Simulation summary

* Al3P2As (P3m1), (11-20) surface, 5.9 Å film: AM05 ionization potential 5.25 eV
* cubic ruthenium phosphide Ru$_2$P (111) (Fm$\bar{3}$m, No. 225), film 6.3 angstroms in thickness: r²SCAN calculated band-gap energy 0.00 eV
* trigonal Ge$_3$C (11$\bar{2}$0) (P3m1, No. 156), film 3.6 angstroms in thickness: GGA-PBE WF 4.33 eV
* monoclinic Nb$_6$As$_5$P (C2, No. 5): GGA-PBEsol lattice parameter along the a axis 4.839 Å, b 11.55 Å, lattice parameter c 7.639 Å
* BiSbSeTe$_2$, neutral Bi-site vacancy ($\mathrm{V_{Bi}}$) in a sheet, 35-atom supercell: GGA-PBEsol calculated width of the largest electronic gap close to E$_F$ 0.542 eV, calculated energy of the lowest unoccupied state relative to the highest occupied state 0.000 eV
* Ga3AlO6 (Cm), neutral O vacancy (site 5 of 6), 30-atom cell: MS2 calculated width of the largest electronic gap close to E$_F$ 2.581 eV, calculated energy of the lowest unoccupied state relative to the highest occupied state 2.581 eV [lab value: Al0.5Ga1.5O3 (alloy, monoclinic beta, C2/m): band gap 5.15 eV (film, XPS energy loss onset)]
* Ti2CN (R-3m), (11-20) surface, 9.0 Å film: GGA-PBEsol near-Fermi-level density of states (DOS, window half-width ≈ 0.2 eV) 0.453 states/eV per atom
* orthorhombic titanium tantalum silicide TiTa$_2$Si$_6$ (C222, No. 21): GGA-PBE incompressibility 172 GPa
* tetragonal SnGeO$_4$ (100) (P$\bar{4}$2$_1$m, No. 113), film 9.2 angstroms in thickness: GGA-PBEsol electron affinity χ 6.35 eV
* tetragonal intermetallic KNaGa$_3$ (I4/mmm, No. 139): GGA-PBE near-Fermi-level density of states (DOS, window half-width ≈ 0.4 eV) 0.187 states/eV per atom
* monoclinic tantalum palladium sulfide Ta$_2$PdS$_6$ (C2/m, No. 12), atomically thin sheet, 1L: rSCAN near-Fermi-level density of states (DOS, window half-width ≈ 0.2 eV) 0.118 states/eV per atom
* trigonal CdMg$_3$S$_3$Te (P3m1, No. 156), neutral Cd-on-Mg antisite ($\mathrm{Cd_{Mg}}$) (next to 1 S and 3 Te), 32-atom supercell: r²SCAN average outward displacement of the defect's nearest neighbors 0.068 Å, maximum host-atom displacement 0.070 Å
* rhombohedral nickel sulfide Ni$_3$S$_2$ (0001) (R32, No. 155), film 4.7 angstroms in thickness: GGA-PBEsol near-Fermi-level density of states (DOS, window half-width ≈ 0.2 eV) 1.248 states/eV per atom
* anti-rutile Ti$_2$N, neutral Ti-site vacancy ($\mathrm{V_{Ti}}$), 24-atom supercell: revPBE near-Fermi-level density of states (DOS, window half-width ≈ 0.4 eV) 0.627 states/eV per atom
* rhombohedral indium gallium nitride In$_2$Ga$_3$N$_5$ (R3m, No. 160), neutral interstitial Li atom ($\mathrm{Li_{i}}$), 30-atom supercell: DFT-LDA calculated width of the largest electronic gap close to E$_F$ 0.373 eV, calculated energy of the lowest unoccupied state relative to the highest occupied state 0.000 eV [lab value: In2Ga3N5 (alloy, P63mc): band gap 2.05 eV (film, optical transmission)]
* cubic titanium copper oxide Ti$_4$Cu$_2$O (F$\bar{4}$3m, No. 216), Li on the Cu site ($\mathrm{Li_{Cu}}$) (6-fold site), 1 out of 8: MACE-MPA-0 (machine-learned potential) substitution energy 0.82 eV
* zinc-blende GaAs (F-43m), (110) surface, 16.0 Å film: MACE-MPA-0 (machine-learned potential) surface energy 0.57 J/m^2 [lab value: surface energy 0.87 J/m² ((110) face, fracture energy, fracture experiments)]
* L12 PdAu$_3$, neutral interstitial B atom ($\mathrm{B_{i}}$), 32-atom supercell, Au-rich conditions: SevenNet-0 (machine-learned potential) defect formation enthalpy ΔH$_f$ 0.25 eV
* tetragonal ZnCdGe$_2$P$_4$ (I$\bar{4}$, No. 82): WC (remark: doubtful: it includes the strain energy of another functional's geometry) mixing energy relative to CdGeP$_2$ and ZnGeP$_2$ in the I$\bar{4}$2d structure 9.997 meV atom⁻¹
* TiIrO4 (Cmmm), (010) surface, 9.7 Å film: GGA-PBEsol near-Fermi-level density of states (DOS, window half-width ≈ 0.2 eV) 0.506 states/eV per atom
* Ge2SSe (P21/m), sheet, 1 layer: DFT-LDA electron affinity χ 3.67 eV
* TiNiSi2 (P4/mmm), neutral Ni vacancy, 32-atom cell: GGA-PBEsol average outward displacement of the defect's nearest neighbors -0.005 Å, maximum host-atom displacement 0.284 Å
* WMoTe4 (C2/m), sheet, 1 layer: PBE0@PBE electron affinity χ 3.00 eV
* Mg4Se3Te (Cm), (010) surface, 8.6 Å film: DFT-LDA (remark: doubtful: it includes the strain energy of another functional's geometry) surface energy 0.50 J/m^2
* tetragonal Cl6 Cs2 Li1 Sb1 (P4/mmm, tetragonal), neutral H interstitial (Hᵢ), calculated in a cell of 30 atoms: GGA-PBEsol maximum host-atom displacement 0.415 Å
* monoclinic gallium tin oxide Ga$_4$SnO$_8$ (C2/m, No. 12): GGA-PBEsol lattice parameter along the a axis 12.16 Å, b 3.104 Å, lattice parameter c 9.607 Å
* CuPt-ordered InGaP$_2$ (11$\bar{2}$0), film 8.1 angstroms in thickness: HSE06@PBE electron affinity χ 3.66 eV
* rhombohedral intermetallic NiAl (11$\bar{2}$0) (R$\bar{3}$m, No. 166), film 6.8 angstroms in thickness: GGA-PBEsol surface energy 1.94 J/m^2
* orthorhombic titanium oxide TiO$_2$ (001) (Pnma, No. 62), film 4.5 angstroms in thickness: LDA+U electron affinity χ 4.01 eV [lab value: TiO2 (phase not stated): electron affinity 3.9 eV]
* MgAl2H8 (P-3m1): PBE+D3(BJ) mean atomic volume 12.1 A^3/atom
* Al$_5$GaSe$_3$S$_3$, atomically thin sheet: r²SCAN (remark: doubtful) ionization potential 6.09 eV
* cubic Ag$_6$AsNO$_8$ (P23, No. 195): r²SCAN (remark: doubtful) near-Fermi-level density of states (DOS, window half-width ≈ 0.4 eV) 0.057 states/eV per atom